First-principles data

- Cu5Ir [Cmmm]: DFT-PBEsol calculated VBM–CBM gap 0.00 eV
- Cu3SbSn2 [P4/mmm]: DFT-HSE06 calculated VBM–CBM gap 0.00 eV
- ordered Mg0.4Cd0.6Se0.2S0.2Te0.6 [C2221]: r2SCAN+D4 calculated VBM–CBM gap 1.66 eV
- MgAg2SiTe4 [I-42m], -1% uniaxial strain along [110]: DFT-HSE06 calculated VBM–CBM gap 1.41 eV
- C4Si3Ta [Amm2], at p = 6 GPa: DFT-HSE06 calculated VBM–CBM gap 0.00 eV
- Al3GaBP5 [Cm], +2% uniaxial strain along [001]: r2SCAN+rVV10 calculated VBM–CBM gap 1.34 eV
- La6C2SnSb [Fm-3m]: HSE03 calculated VBM–CBM gap 0.00 eV
- alpha-GeSe [Pnma]: DD-RSH-CAM calculated VBM–CBM gap 1.31 eV [lab value: band gap = 1.2 eV (optical)]